{"formula": "Y6As2SbBi3", "sg": "No. 12", "xc": "PET-MAD-S 1.6 (machine-learned potential)", "E_f [eV/atom]": -1.39}
{"formula": "Ti2NbSiGe5", "sg": "C2", "xc": "PET-OMAD-S (machine-learned potential)", "E_f [eV/atom]": -0.52}
{"formula": "Au12In3Sn", "sg": "No. 123", "xc": "PBEsol", "E_f [eV/atom]": -0.09}
{"formula": "MgNi4Ga3", "sg": "No. 166", "xc": "vdW-DF-cx", "remark": "doubtful: it includes the strain energy of another functional's geometry", "E_f [eV/atom]": -0.35}
{"formula": "InB2N2Sb", "sg": "No. 156", "xc": "r2SCAN+rVV10", "E_f [eV/atom]": 0.34}
{"formula": "Y4Li2InGa", "sg": "No. 166", "xc": "PET-OMat-S (machine-learned potential)", "E_f [eV/atom]": -0.33}
{"formula": "BaAsP2", "sg": "No. 2", "xc": "PET-OMAD-S (machine-learned potential)", "E_f [eV/atom]": -0.66}
{"formula": "γ-YPS", "xc": "LDA", "remark": "doubtful: it includes the strain energy of another functional's geometry", "E_f [eV/atom]": -3.55}
{"formula": "Hf4TeSe3", "sg": "No. 1", "xc": "r2SCAN", "E_f [eV/atom]": -1.13}
{"formula": "Hf5NbCo4", "sg": "No. 123", "xc": "PET-OMat-S (machine-learned potential)", "E_f [eV/atom]": -0.30}
{"formula": "Ba2Al3GaSe8", "sg": "No. 6", "xc": "r2SCAN", "E_f [eV/atom]": -1.47}
{"formula": "Rb4KH5", "sg": "No. 166", "xc": "PBEsol", "E_f [eV/atom]": -0.19}
{"formula": "TiWO5", "sg": "No. 38", "xc": "LAK", "remark": "doubtful: it includes the strain energy of another functional's geometry", "E_f [eV/atom]": -2.69}
{"formula": "MgMn3Se2Te2", "sg": "No. 156", "xc": "PET-OMat-S (machine-learned potential)", "E_f [eV/atom]": -0.42}
{"formula": "KTlBiH", "sg": "No. 156", "xc": "RPA@r2SCAN", "E_f [eV/atom]": -0.07}
{"formula": "Ba2AlBiO6", "sg": "No. 225", "xc": "SOGGA", "E_f [eV/atom]": -2.31}
{"formula": "NbHf2SiC4", "sg": "No. 156", "xc": "HSE06", "remark": "doubtful: it includes the strain energy of another functional's geometry", "E_f [eV/atom]": -0.12}
{"formula": "K4CdAs2", "sg": "R-3m", "xc": "r2SCAN", "E_f [eV/atom]": -0.55}
{"formula": "Sc2LiAgTe4", "sg": "No. 46", "xc": "r2SCAN-L", "remark": "doubtful: it includes the strain energy of another functional's geometry", "E_f [eV/atom]": -1.07}
{"formula": "K2ZnS2", "sg": "No. 72", "xc": "PET-OMAD-S (machine-learned potential)", "E_f [eV/atom]": -1.09}
{"formula": "InGa4P4Sb", "sg": "No. 44", "xc": "HSE06", "E_f [eV/atom]": -0.37}
{"formula": "Gd2NiAl4Si2", "sg": "No. 139", "xc": "PBEsol", "E_f [eV/atom]": -0.65}
{"formula": "KAuSe2O8", "sg": "P-1", "xc": "WC", "remark": "doubtful: it includes the strain energy of another functional's geometry", "E_f [eV/atom]": -0.73}
{"formula": "NaAgRuCl6", "sg": "No. 149", "xc": "MACE-MPA-0 (machine-learned potential)", "E_f [eV/atom]": -0.89}
{"formula": "TaW3Ir2", "sg": "No. 65", "xc": "r2SCAN", "E_f [eV/atom]": -0.20}
{"formula": "BeHgCuTe3", "sg": "No. 44", "xc": "PBEsol", "E_f [eV/atom]": -0.12}
{"formula": "MoSe2", "sg": "P21/m", "experimental value": "MoSe2 (P63/mmc): formation enthalpy = -234.2 kJ/mol (powder, 298.15 K, fluorine-combustion calorimetry)", "xc": "HSE06+D3(BJ)", "remark": "doubtful: it includes the strain energy of another functional's geometry", "E_f [eV/atom]": -0.59}
{"formula": "PbTe2", "sg": "I4/mcm", "xc": "PBEsol", "E_f [eV/atom]": -0.20}
{"formula": "WNiAl", "sg": "Cmmm", "xc": "RPA@r2SCAN", "E_f [eV/atom]": -0.11}
{"formula": "YMnFeSi2", "sg": "No. 5", "xc": "optPBE-vdW", "remark": "doubtful: it includes the strain energy of another functional's geometry", "E_f [eV/atom]": -0.60}
{"formula": "NiIn4Ag", "sg": "No. 123", "xc": "r2SCAN", "E_f [eV/atom]": 0.01}
{"formula": "Ta2Si6C7Ge", "sg": "No. 160", "xc": "r2SCAN", "E_f [eV/atom]": -0.03}